Sc3Sn (P63/mmc) was studied in PBEsol (remark: without LO-TO splitting), where its top zone-centre optical mode equals 252 cm-1.
InAlPSb (No. 160) (cell parameters taken from InAlAsSb) was studied in PET-OMat-S (machine-learned potential) (remark: without LO-TO splitting), where its top zone-centre optical mode equals 317 cm-1.
Sn2Zn2S3Se (P3m1) was studied in HSE06 (remark: without LO-TO splitting), where its top zone-centre optical mode equals 312 cm-1.
rhombohedral Bi2Te3 (R-3m) (at 6 GPa) was studied in rVV10 (remark: without LO-TO splitting), where its top zone-centre optical mode equals 149 cm-1. When Bi2Te3 (tetradymite, R-3m) at ambient pressure is measured, the highest zone-centre phonon is 134 cm⁻¹ (Raman spectroscopy).